Calculated properties

We ran HSE on the (10-10) facet of La2RhAs2 [P63/mmc] (11.0 Å film) and found that its calculated VBM–CBM gap is 0.00 eV.

We ran GGA-PBEsol on Mo3GeSi5 [Imm2] and found that its DOS within ~0.2 eV of EF is 0.090 states/eV per atom, its GH is 182.8 GPa, its polycrystalline Young's modulus (Hill) is 426.1 GPa, its Hill-averaged Poisson ratio is 0.166, its polycrystalline longitudinal sound velocity is 8.169 km s⁻¹ and its vt (polycrystal) is 5.172 km s⁻¹.

We ran HSE on ZnAl [P4/mmm] and found that its DOS within ~0.4 eV of EF is 0.291 states/eV per atom.

When the (11-20) facet of SrGaSi [P-6m2] (22.9 Å film) is calculated with HSE (remark: doubtful: it includes the strain energy of another functional's geometry), the surface energy σ is 0.79 J m-2.

When the (0001) facet of HfGe2 [P6222] (11.6 Å film) is calculated with DFT-LDA, the work function is 4.08 eV.

We ran SCAN on a neutral Na vacancy in a sheet of NaTaOCl4 (28-atom cell) and found that its net μ_spin per cell is 1 μ_B and its largest atomic spin magnetic moment is 0.067 μ_B.

We ran HSE03 on a sheet of Hf2S3Se and found that its electron affinity (EA) is 5.09 eV.

When LaBiO2Se [P21/m] is calculated with HSE, the mean bond length at the Se site for 11-fold coordination is 3.371 Å.

We ran GGA-PBEsol on a neutral As vacancy in LiBeAs [P63mc] (72-atom cell, from the pure elements) and found that its formation enthalpy is 4.07 eV.

We ran SCAN on KMgSbBr4Cl2 [C2] and found that its formation energy per atom is -1.51 eV atom⁻¹.

We ran r²SCAN on TiVAl2 [P4/mmm] and found that its DOS within ~0.4 eV of EF is 0.698 states/eV per atom.

We ran HSEsol on the (11-20) facet of SrZn2 [P63/mmc] (8.7 Å film) and found that its DOS within ~0.2 eV of EF is 0.476 states/eV per atom.

We ran MS0 on LaPtGa2Ge [Fmm2] (remark: doubtful: it includes the strain energy of another functional's geometry) and found that its E_mix (ref. LaPtGa3 and LaPtGe3, both I4mm) is -45.92 meV per atom.

We ran GGA-PBEsol on a neutral Mg-on-Cd antisite defect in MgCdTe2 [C2/m] (48-atom cell) (remark: doubtful: the average over energy may be far from the value at the Fermi level itself, and can even change the other way) and found that its DOS within ~0.4 eV of EF is 0.315 states/eV per atom.

When the (100) surface of CaTi2WO8 [C2/m] (3.5 Å film) is calculated with HSE, the calculated smallest direct gap is 1.780 eV.

We ran DFT-LDA on Hg incorporated on the In sublattice in ZnIn2 [Fm-3m] (1 in 16) (remark: doubtful) and found that its DOS within ~0.4 eV of EF is 0.351 states/eV per atom.

We ran GGA-PBEsol on Cs2Ca2H2Cl3F [Fmmm] and found that its CBM effective mass is 0.62 mₑ.

When P incorporated on the N sublattice (site 5 of 6) in TaMo7N8 [Cm] (1 in 16) is calculated with r²SCAN, the energy of substitution is 2.18 eV.

We ran MS1 on the (010) facet of B3PAsSb [Cm] (3.4 Å film) and found that its electron affinity (EA) is 4.04 eV.

When Ge incorporated on the Ta sublattice (site 1 of 2) in 4Hb-TaS2 (1 in 12) is calculated with OFR2, the DOS within ~0.4 eV of EF is 0.496 states/eV per atom.

When an ultrathin sheet of Sn2S3Te [C2/m] (1 layer) is calculated with r²SCAN+D3(BJ), the calculated VBM–CBM gap is 0.90 eV.

We ran DFT-LDA on CuNi3O4 [Fmmm] (remark: doubtful: it includes the strain energy of another functional's geometry) and found that its E_mix (ref. CuO and NiO, both P42/mmc) is 3.316 meV per atom.

We ran BEEF-vdW on the (111) facet of Ca2Rh6B [Fm-3m] (18.7 Å film) (remark: doubtful: it includes the strain energy of another functional's geometry) and found that its surface energy σ is 1.45 J m-2.

We ran r²SCAN on the (110) facet of Ti4CuGa5 [P4/m] (13.1 Å film) and found that its work function is 3.60 eV.

When a neutral Cl interstitial in Na2ScTlCl6 [R3] (40-atom cell) is calculated with r²SCAN, the net μ_spin per cell is 1 μ_B and the largest atomic spin magnetic moment is 0.264 μ_B.

We ran GW (G0W0@r²SCAN) on TlSnCl3 [P-1] and found that its calculated width of the largest electronic gap close to EF is 4.036 eV and its calculated HOMO-LUMO gap is 4.036 eV.

We ran SevenNet-l3i5 (machine-learned potential) on Ga incorporated on the In sublattice in InAsS4 [I-4] (1 in 5) and found that its energy of substitution is -0.28 eV.

We ran rev-vdW-DF2 on an ultrathin sheet of Bi3Te4 [R-3m] (2 layers) and found that its calculated VBM–CBM gap is 0.00 eV.

When Ti3Ta2NbRu6 [P-3m1] is calculated with r²SCAN, the a-axis lattice constant is 4.400 Å and the c is 10.80 Å.

When the (100) facet of MgCu2GeSe4 [I-42m] (8.6 Å film) is calculated with GGA-PBEsol, the calculated VBM–CBM gap is 0.80 eV.

When the (110) facet of Ta3V [Fm-3m] (4.5 Å film) is calculated with r²SCAN, the work function is 4.60 eV.

When the (100) facet of orthorhombic AgInS2 (7.0 Å film) is calculated with HSEsol, the calculated smallest direct gap is 2.109 eV. As measured, bulk AgInS2 (Pna21) has a band gap of 1.98 eV (300 K, polarized electroreflectance).